Simulation summary

According to r2SCAN meta-GGA, Pr2AlCrO6 [R-3] has a volume of 11.2 Å³ per atom.
At the PBE0 level, Na2CsBO3 [Pmmn, orthorhombic] shows a band gap by PBE0 of 5.94 eV.
According to HSE06 hybrid DFT, TeOF2 [Pnma, orthorhombic] has a calculated least direct gap of 5.16 eV.
At the r2SCAN meta-GGA level, FeV [P4mm, tetragonal] shows an energy of formation of -0.09 eV per atom.
According to HSE06 hybrid DFT, CrSrNaH6 [F-43m, cubic] has a calculated least direct gap of 5.02 eV.
According to r2SCAN meta-GGA, TcUB4 [Cmmm, orthorhombic] has a density of 10.23 g/cm³ and a states at Fermi level of 0.25 per eV per atom.
At the r²SCAN+rVV10 level, Hf2SrO4F2 [C2/c, monoclinic] shows an energy of formation of -3.92 eV per atom.
According to r2SCAN meta-GGA, Pr2S3F [P2/m] has a volume of 21.6 Å³ per atom.
In experiments on TaYO4 (C2/c), the band gap is 5.0 eV (transmittance). According to r2SCAN meta-GGA, M'-TaYO4 [P2/c, monoclinic] has a calculated least direct gap of 4.97 eV.
According to r2SCAN meta-GGA, CoCaSi3 [I4mm, tetragonal] has a volume of 15.7 Å³ per atom.
According to r2SCAN meta-GGA, TaWFeB2 [Cmmm] has a density of 13.55 g/cm³, an energy above competing phases of -11 meV/atom, a cohesive energy of 7.15 eV/atom and a states at Fermi level of 0.34 per eV per atom.
At the r²SCAN+U level, Li3Co2O5 [P-1] shows a largest atomic moment of 0.92 μB, a magnetisation of 0.00 T and a lead of parallel spins over the best other order of -4 meV per magnetic atom.
At the r2SCAN meta-GGA level, WMn4S8 [Cm, monoclinic] shows a volume of 19.8 Å³ per atom.
According to r2SCAN meta-GGA, ZrCdF6 [Fm-3m, cubic] has a volume of 18.9 Å³ per atom.
According to r²SCAN+rVV10, SrB2O4 [C2/c, monoclinic] has a density of 3.41 g/cm³ and a cohesive energy of 6.65 eV/atom.
At the r2SCAN meta-GGA level, Pt2NpSi2 [I4/mmm, tetragonal] shows a volume of 17.9 Å³ per atom.